{"formula": "hexagonal HfMoN2", "sg": "P-6m2, #187", "xc": "PBEsol", "remark": "without LO-TO splitting", "highest Γ-point phonon frequency [1/cm]": 539}
{"formula": "cubic Cs2TiCl6", "sg": "Fm-3m, #225", "case": "-0.8% biaxial strain in the (001) plane", "xc": "PBEsol", "remark": "without LO-TO splitting", "highest Γ-point phonon frequency [1/cm]": 327}
{"formula": "zinc-blende GaAs", "sg": "F-43m, #216", "case": "-1.2% uniaxial strain along [110]", "xc": "LDA", "remark": "without LO-TO splitting", "highest Γ-point phonon frequency [1/cm]": 276, "experiment": "unstrained GaAs (F-43m): highest zone-centre phonon 269 cm⁻¹ (far-infrared ellipsometry)"}
{"formula": "MgCdS2", "sg": "P3m1", "xc": "PET-OMAD-S (machine-learned potential)", "remark": "without LO-TO splitting", "highest Γ-point phonon frequency [1/cm]": 325}
{"formula": "PdAuInSb", "sg": "P3m1", "xc": "r2SCAN", "remark": "without LO-TO splitting", "highest Γ-point phonon frequency [1/cm]": 175}
{"formula": "rock-salt HfN", "sg": "Fm-3m, #225", "case": "+1.6% uniaxial strain along [110], other dimensions held", "xc": "r2SCAN", "remark": "without LO-TO splitting", "highest Γ-point phonon frequency [1/cm]": 492}
{"formula": "B2 MgAg", "case": "+3% biaxial strain in the (001) plane", "xc": "EAM (force field)", "remark": "without LO-TO splitting", "highest Γ-point phonon frequency [1/cm]": 241}
{"formula": "trigonal ordered Ga0.25Al0.75N", "sg": "P3m1, #156", "xc": "PBEsol", "remark": "without LO-TO splitting", "highest Γ-point phonon frequency [1/cm]": 806}
{"formula": "KO3Br", "sg": "R3m", "case": "at 1.5 GPa", "xc": "PBEsol", "remark": "without LO-TO splitting", "highest Γ-point phonon frequency [1/cm]": 767}
{"formula": "rhombohedral ordered Cd0.5Hg0.5Se", "sg": "R3m, #160", "xc": "PET-OMAD-S (machine-learned potential)", "remark": "without LO-TO splitting", "highest Γ-point phonon frequency [1/cm]": 180}
{"formula": "rhombohedral RbO3I", "sg": "R3m, #160", "xc": "PBEsol", "remark": "without LO-TO splitting", "highest Γ-point phonon frequency [1/cm]": 703}
{"formula": "naquite (FeSi)", "case": "at 3 GPa", "xc": "PBEsol", "remark": "without LO-TO splitting", "highest Γ-point phonon frequency [1/cm]": 490, "experiment": "FeSi (cubic, P213) at ambient pressure: highest zone-centre phonon 466 cm⁻¹ (single crystal, 20 K, infrared reflectivity with Kramers-Kronig analysis)"}
{"formula": "vacancy-ordered double perovskite Cs2PtBr6", "sg": "Fm-3m", "xc": "PBEsol", "remark": "without LO-TO splitting", "highest Γ-point phonon frequency [1/cm]": 232}
{"formula": "hcp Re", "sg": "P63/mmc, #194", "xc": "PBE", "remark": "without LO-TO splitting", "highest Γ-point phonon frequency [1/cm]": 112}
{"formula": "cubic NbCu3", "sg": "Pm-3m, #221", "xc": "PBEsol", "remark": "without LO-TO splitting", "highest Γ-point phonon frequency [1/cm]": 197}
{"formula": "tetragonal KInSe2", "sg": "I4/mcm, #140", "xc": "PBEsol", "remark": "without LO-TO splitting", "highest Γ-point phonon frequency [1/cm]": 229}
{"formula": "MgGeO2", "sg": "R-3m", "xc": "SevenNet-0 (machine-learned potential)", "remark": "without LO-TO splitting", "highest Γ-point phonon frequency [1/cm]": 647}
{"formula": "NaCl-type CaSe", "xc": "PBEsol", "remark": "without LO-TO splitting", "highest Γ-point phonon frequency [1/cm]": 182, "experiment": "highest zone-centre phonon 168 cm⁻¹ (single crystal, infrared reflection)"}
{"formula": "tetragonal YC2", "sg": "I4/mmm", "case": "-3% uniaxial strain along [001]", "xc": "PET-OMat-S (machine-learned potential)", "remark": "without LO-TO splitting", "highest Γ-point phonon frequency [1/cm]": 1694}
{"formula": "rock-salt TiN", "sg": "Fm-3m, #225", "xc": "PBEsol", "remark": "without LO-TO splitting", "highest Γ-point phonon frequency [1/cm]": 536}
{"formula": "rock-salt NaCl", "case": "+1.5% biaxial strain in the (001) plane", "xc": "LDA", "remark": "without LO-TO splitting", "highest Γ-point phonon frequency [1/cm]": 205, "experiment": "NaCl (Fm-3m): highest zone-centre phonon 164 cm⁻¹ (film, far-infrared transmission)"}
{"formula": "AlB2-type MgB2", "sg": "P6/mmm", "xc": "PBE", "remark": "doubtful; without LO-TO splitting", "highest Γ-point phonon frequency [1/cm]": 688}
{"formula": "tetragonal SiSe2", "sg": "P41212, #92", "xc": "PET-OMAD-S (machine-learned potential)", "remark": "without LO-TO splitting", "highest Γ-point phonon frequency [1/cm]": 462, "experiment": "SiSe2 (bulk chain structure of edge-sharing tetrahedra, Ibam): highest zone-centre phonon 515 cm⁻¹ (Raman)"}
{"formula": "gamma-CuI", "sg": "F-43m", "xc": "PBEsol", "remark": "without LO-TO splitting", "highest Γ-point phonon frequency [1/cm]": 147, "experiment": "highest zone-centre phonon 126 cm⁻¹ (300 K, inelastic neutron scattering)"}